Calculated properties

## Cu4I3Cl in P-43m, cubic
SCAN results
remark: doubtful: it includes the strain energy of another functional's geometry
energy of mixing from CuI and CuCl in the F-43m structure: 20.87 meV/atom

## Mg3Zn3Se5O in R3, rhombohedral, neutral V_Zn defect (site 2 of 3), supercell size: 24 atoms
PBE+D3 results
remark: doubtful
net spin moment of the cell: 0.265 μB
largest spin moment on one atom: 0.097 μB

## Ba-122 (BaFe2As2), (101) facet, thickness t = 11.4 Å
PW91 results
remark: doubtful: it includes the strain energy of another functional's geometry
surface energy: 1.17 J/m²

## Mn3FeTe4 in P-3m1, trigonal, (10-10) facet, thickness t = 7.1 Å
optB88-vdW results
work function: 4.62 eV

## CsI, (110) surface slab, slab thickness of about 10 Å
r2SCAN results
ionization energy: 5.15 eV

## HfMoN2 in P-6m2, hexagonal, neutral V_N defect (next to 2 Hf and 3 Mo), supercell size: 32 atoms
PBEsol results
density of states within about 0.4 eV of the Fermi level: 0.465 states/eV per atom

## TaCo2 in Fd-3m, Fe substituting for Co, 1 in 16
PBE results
remark: doubtful: it includes the strain energy of another functional's geometry
substitution energy: 0.02 eV

## LaCuOS in P4/nmm, (100) surface, 8.0 Å film
RPBE results
electron affinity: 2.15 eV

## Ba2ZrSnO6 in P4/mmm, tetragonal, neutral Ba_i defect, supercell size: 30 atoms
PBE results
largest shift of a host atom: 0.782 Å

## WMoGeSi3 in P4mm, tetragonal
PW91 results
density of states within about 0.2 eV of the Fermi level: 0.110 states/eV per atom

## hexagonal close-packed Ru, (10-10) facet, thickness t = 9.4 Å
RPBE results
work function: 4.31 eV
lab value: work function 4.6 eV (single crystal, (10-10) face, recommended from several methods)

## ZrTiO4 in P21/m, (010) surface, 7.7 Å film
PBE+U results
calculated smallest direct gap: 4.014 eV
lab value: bulk ZrTiO4 (alloy, Pbcn): band gap 3.65 eV (diffuse reflectance at room temperature)